Calculated properties

Li8VO5F [P63]; DFT-r2SCAN; magnetic moment: 0.13 μB/atom
L10 FePd [P4/mmm], spins ferromagnetic; DFT-PBEsol; magnetic moment: 1.61 μB/atom [experimental value: Fe0.5Pd0.5 (alloy, Fm-3m): saturation moment per atom 1.604 μB]
Al4AuMn [I422]; optB88-vdW; magnetic moment: 0.34 μB/atom
AsFe3O7 [R3m], spins alternating (0001) planes; HSEsol; magnetic moment: 0.00 μB/atom
CaO6SiV2 [C2]; DFT-r2SCAN; magnetic moment: 0.40 μB/atom
CoNi [Fd-3m]; DFT-PBEsol; magnetic moment: 1.11 μB/atom [experimental value: Co0.5Ni0.5 (alloy, Fm-3m): saturation moment per atom 1.14 μB]
Co8NbTiW2 [R3m]; DFT-r2SCAN; magnetic moment: 1.08 μB/atom
manganese ditelluride (MnTe2) [Pa-3]; LAK; magnetic moment: 1.17 μB/atom
Co3Cu [P4/mmm]; DFT (LDA); magnetic moment: 1.17 μB/atom
Co2CuRu [Imm2], -1.5% uniaxial strain along [010]; DFT-PBEsol; magnetic moment: 0.72 μB/atom
CoPdNi2 [Pmm2], +2.4% biaxial strain in the (010) plane; TPSS; magnetic moment: 0.89 μB/atom
iron monosilicide (FeSi) [F-43m]; revPBE; magnetic moment: 0.49 μB/atom [experimental value: FeSi (phase not stated): saturation moment per atom 0.1 μB (5 K, disordered alloy, per Fe atom, magnetisation measurements)]
CoCu2Ni [P3m1], -2.4% biaxial strain in the (0001) plane; DFT-r2SCAN; magnetic moment: 0.56 μB/atom
FeO3Sc [R32], on the lattice of FeGaO3; DFT-r2SCAN; magnetic moment: 0.00 μB/atom
Mn3Sn [I4/mmm], +3.6% biaxial strain in the (001) plane; MS2; magnetic moment: 0.23 μB/atom
CoFeLa2O6 [P-1], +1.5% uniaxial strain along [100]; DFT-PBEsol; magnetic moment: 0.50 μB/atom
Ti3Ag [Pm-3m], +1% biaxial strain in the (001) plane; DFT-PBEsol (remark: doubtful: differences from other cells or methods may come from unequal k-meshes, smearings or other settings); magnetic moment: 0.00 μB/atom
cadmium iron oxide (CdFe2O4) [I41/amd], +1.5% shear strain between [110] and [001]; DFT-r2SCAN; magnetic moment: 0.00 μB/atom
Co3Fe8O16Zn [P-4m2]; PBE+U; magnetic moment: 1.11 μB/atom
CdCu2MgO4 [P3m1]; DFT-PBE; magnetic moment: 0.18 μB/atom
Bi2FeO6Sc [R3], at 20 GPa; WC; magnetic moment: 0.10 μB/atom
Ga2InMn3Ni6 [P-3m1], -2.4% biaxial strain in the (0001) plane; DFT-PBE; magnetic moment: 1.02 μB/atom
alpha-O4Sr2V [I4/mmm], +1.5% biaxial strain in the (110) plane, other dimensions held; DFT-r2SCAN; magnetic moment: 0.14 μB/atom
As2Mn2Sr [P-3m1]; DFT-r2SCAN (remark: not the ground state); magnetic moment: 1.31 μB/atom
Fe2Ni [P-3m1], +2% biaxial strain in the (0001) plane, other dimensions held; DFT-PBE; magnetic moment: 1.98 μB/atom
F7MgMnNa2 [Imma]; DFT-r2SCAN; magnetic moment: 0.36 μB/atom
YFe5 [P6/mmm], -1% biaxial strain in the (0001) plane; PW91; magnetic moment: 1.44 μB/atom
Br3CsTi [P63/mmc], +3% uniaxial strain along [1-100], other dimensions held; DFT-PBE; magnetic moment: 0.30 μB/atom
cubic perovskite strontium manganese trioxide; LAK (remark: not the ground state); magnetic moment: 0.61 μB/atom
Fe2NiPt [Pmmm], +3% biaxial strain in the (001) plane; DFT-r2SCAN; magnetic moment: 1.82 μB/atom
Br3ClCr2I2, ultrathin sheet; DFT-PBE; magnetic moment: 0.75 μB/atom
C2MnO6Tl2 [R-3]; DFT-r2SCAN; magnetic moment: 0.00 μB/atom